{"formula": "NbAu₂", "sg": "P6/mmm, hexagonal", "case": "12 GPa", "xc": "PET-OMAD-S (machine-learned potential)", "volume per atom [Å^3/atom]": 15.9, "experiment": "NbAu2 (P6/mmm) at ambient pressure: volume = 16.69 Å³/atom (diffraction)"}